1. chalcopyrite lithium gallium telluride [I4̄2d, no. 122]: DFT-r2SCAN volume 30.1 Å³ per atom
2. LiHgAl3Si3O12 [P-3]: DFT-r2SCAN volume 12.6 Å³ per atom
3. Mn₃As₄ [C2/m, no. 12]: DFT-r2SCAN volume 18.1 Å³ per atom
4. Zr₃MgC₂N₂ [R3̄m, no. 166]: DFT-r2SCAN volume 12.3 Å³ per atom
5. CsGaCl4 [Pnma]: r2SCAN+rVV10 volume 31.4 Å³ per atom [lab value: volume 32.73 Å³/atom (diffraction)]
6. Cd₂Si₂As₃P [C2, no. 5]: B3LYP volume 24.3 Å³ per atom
7. GeSi7C8 [F-43m]: DFT-r2SCAN volume 10.5 Å³ per atom
8. ordered Mg₀.₅Zn₀.₅Se [Pna2₁, no. 33]: r2SCAN+rVV10 volume 24.2 Å³ per atom
9. RuZrRhScTe₂ [R3m, no. 160]: DFT-r2SCAN volume 20.7 Å³ per atom
10. copper pyrovanadate (Cu₂V₂O₇) [C2, no. 5]: r2SCAN+U+rVV10 volume 13.1 Å³ per atom [lab value: Cu2V2O7 (Fdd2): volume 12.71 Å³/atom (diffraction)]
11. Zn2ScGaO5 [P63/mmc]: DFT-r2SCAN volume 11.4 Å³ per atom
12. TlAg7CuMg16Ga7S32 [P-42m]: r2SCANh volume 22.1 Å³ per atom
13. Si₂₅C₂₃ [P3m1, no. 156]: DFT-r2SCAN volume 10.7 Å³ per atom
14. ThIn₂N₂ [Cm, no. 8]: DFT-r2SCAN volume 20.7 Å³ per atom
15. TiHfCa₂O₆ [P2₁/c, no. 14]: DFT-r2SCAN volume 11.9 Å³ per atom
16. GaCoSc [Pnma, no. 62]: DFT-r2SCAN volume 15.8 Å³ per atom